DFT results

We ran r2SCAN+D3 on spinel HgCr2S4 (remark: D3 may have made this false) and found that its magnetic moment is 0.86 μB per atom. When it is measured, the saturation moment per atom is 0.78 μB (spinel, in a saturating field, metamagnetic, spiral order in zero field).
We ran MS2 on full-Heusler Ru2TiSi and found that its lattice constant a is 5.952 Å. Measurements on it find a = 5.96 Å (L2_1, powder, XRD Rietveld refinement).
We ran r2SCAN0 on hP12-WB2 and found that its bulk modulus is 358 GPa. Experiment gives it a bulk modulus of 349 GPa (powder, ultrasonic).
When BaPd(IO3)4 (P1, triclinic) is calculated with PBE+D3, the lattice constant a is 5.800 Å, the lattice constant b is 7.346 Å, the lattice constant c is 8.068 Å, the cell angle α is 105.27 degrees, the cell angle β is 94.41 degrees and the cell angle γ is 112.73 degrees.
We ran PBE0 on NdVO4 (I4_1/amd, tetragonal) (remark: the highest of several in any direction) and found that its LO phonon at Γ is 979 cm⁻¹.
When vulcanite CuTe (Pmmn) is calculated with revPBE+D3, the volume is 20.3 Å³ per atom. Experiment gives it a volume of 21.37 Å³/atom (diffraction).
When MnSn2 (I4/mcm, tetragonal) is calculated with r2SCAN+D3, the volume is 20.6 Å³ per atom. Experimentally, it has a volume of 20.13 Å³/atom (diffraction).
When hcp Tm (P6_3/mmc, hexagonal) is calculated with vdW-DF3-opt2, the lattice constant a is 3.509 Å and the lattice constant c is 5.445 Å. In the lab, it shows a = 3.54 Å (hexagonal).
When GdRh2 (Fd-3m, cubic) is calculated with r2SCAN0, the volume is 17.5 Å³ per atom.
When CaTi2O4-type MgCr2O4 is calculated with MS2, the isotropic shear modulus is 104 GPa, the isotropic Young's modulus is 267 GPa, the isotropic Poisson's ratio is 0.281, the elastic constant C11 is 389 GPa, the elastic constant C12 is 125 GPa and the elastic constant C13 is 77.4 GPa.
When wurtzite ZnO (P63mc) is calculated with revPBE+D3, the electronic permittivity is 5.01. In experiments on it, the electronic permittivity is 3.7.
We ran HSE06+D3 on La10OSe14 (I4_1/acd, tetragonal) and found that its lattice constant a is 15.677 Å and its lattice constant c is 20.717 Å. In experiments on it, a = 15.888, c = 21.014 Å (153 K, diffraction).
When HgCl (I4/mmm) is calculated with revPBE+D3, the highest phonon at Γ with LO-TO splitting is 267 cm⁻¹.
We ran BLYP on EuPd2Si2 (I4/mmm, tetragonal) (remark: in its own antiferromagnetic order) and found that its magnetic moment is 0.00 μB per atom.
When C15 ZrFe2 (Fd-3m, cubic) is calculated with revPBE+D3, the bulk modulus is 167 GPa. Experimentally, ZrFe2 (Fd-3m) has a bulk modulus of 148.2 GPa (C15, 0.9% porosity, ultrasonic velocities).
When Rb2TeI6 (Fm-3m) is calculated with r2SCAN, corrected for spin-orbit coupling, the calculated band gap is 1.31 eV. In experiments on Rb2TeI6 (P4/mnc), the optical gap is 1.46 eV (300 K, diffuse reflectance).